Simulation summary

Au | PW91 | cell volume per atom 18 A^3/atom; vs lab value: volume 16.96 Å³/atom (diffraction)
CoO2, sheet, two layers, turned 180°, O over O | PBE+D3(BJ) | net magnetization 0.3 μB/atom
trigonal CdHg2S2Te2Zn [P3m1, no. 156], 1 + 1 superlattice | Stillinger-Weber (force field) | Voigt–Reuss–Hill shear modulus 21.17 GPa | Hill Young's modulus E_H 56.32 GPa | C11 81.89 GPa | C12 42.30 GPa | C13 39.17 GPa | C33 93.08 GPa
hexagonal CoFe [P-6m2, no. 187] | RPBE (remark: doubtful) | largest single-site spin moment (m_max) 1.462 μ_B; vs lab value: CoFe (Pm-3m): ordered moment 2.9 μB (for Fe, ordered alloy, neutron diffraction and magnetometer)